DFT results

orthorhombic In4GaSb5 [Imm2, orthorhombic], -1.2% (001) biaxial strain by DFT (LDA) => volume per atom 32 Å^3/atom
D019 MoCo3 [P63/mmc] by HSE12s (remark: doubtful) => volume per atom 15 Å^3/atom; vs measured: volume = 11.69 Å³/atom (diffraction)
tetragonal LaAu2Si2 [I4/mmm, tetragonal] by DFT-PBEsol => volume per atom 19 Å^3/atom; vs measured: volume = 19.15 Å³/atom (diffraction)
CdZn2S3 [Cc], at 2 GPa by DFT (LDA) => volume per atom 20 Å^3/atom
tetragonal Li3BiS4 [I-42m, tetragonal] by DFT-r2SCAN => volume per atom 22 Å^3/atom
6H-CdI2 [P3m1, trigonal] by HSE06+D3(BJ) => volume per atom 34 Å^3/atom; vs measured: CdI2 (R-3m): volume = 35.47 Å³/atom (diffraction)
TiIrMgAl [F-43m] by rVV10 => volume per atom 15 Å^3/atom
PbSnSSe [P2/m], -1.5% uniaxial strain along [100] by PET-OMat-S (machine-learned potential) => volume per atom 27 Å^3/atom
orthorhombic SnSi3 [Cmcm, orthorhombic], -3% (001) biaxial strain by PET-OMAD-S (machine-learned potential) => volume per atom 22 Å^3/atom
Cd2Si2PSbAs2 [C2], +2% uniaxial strain along [010] by mBEEF => volume per atom 25 Å^3/atom
tetragonal Rh2NiAl [P4/mmm, tetragonal] by DFT-HSE06 => volume per atom 13 Å^3/atom
tetragonal AgCd2InO4 [I-42m, tetragonal] by SCAN+rVV10 => volume per atom 16 Å^3/atom
tetragonal HfMnAu4 [P4/mmm, tetragonal], under 8 GPa by MS-B86bl => volume per atom 17 Å^3/atom
orthorhombic SrO2 [Immm, orthorhombic] by DFT-PBEsol => volume per atom 15 Å^3/atom; vs measured: SrO2 (I4/mmm): volume = 13.76 Å³/atom (diffraction)
ZnInAsSe [R3m], -1% biaxial strain in the (0001) plane by TM => volume per atom 25 Å^3/atom
orthorhombic Sr2CdBi2 [Cmc2_1, orthorhombic] by PET-MAD-S 1.6 (machine-learned potential) => volume per atom 36 Å^3/atom
tetragonal YCo2Ge2 [I4/mmm, tetragonal], -3% (001) biaxial strain by DFT-HSE06 => volume per atom 15 Å^3/atom
In2Te5 [C2/m], +0.75% uniaxial strain along [010] by HSE06+D3(BJ) => volume per atom 32 Å^3/atom; vs measured: unstrained In2Te5 (C2/c): volume = 35.19 Å³/atom (diffraction)
LaBiO3 [R-3] by DFT-r2SCAN => volume per atom 17 Å^3/atom
cubic MgCdCu2 [Fm-3m, cubic] by HISS+SOC => volume per atom 16 Å^3/atom
Zn2SiO4-II, under 9 GPa by DFT-r2SCAN => volume per atom 11 Å^3/atom; vs measured: Zn2SiO4 (R-3) at ambient pressure: volume = 12.52 Å³/atom (diffraction)
TiNb2Pt [Ama2] by DFT-r2SCAN => volume per atom 17 Å^3/atom
tetragonal Mg2CuAlSe4 [I-42m, tetragonal], -1.5% (100) biaxial strain by PET-OMAD-S (machine-learned potential) => volume per atom 23 Å^3/atom
cubic IrNi [Pm-3m, cubic] by DFT-HSE06 (remark: doubtful: a missing or small moment may come from starting with too little spin, or none) => volume per atom 12 Å^3/atom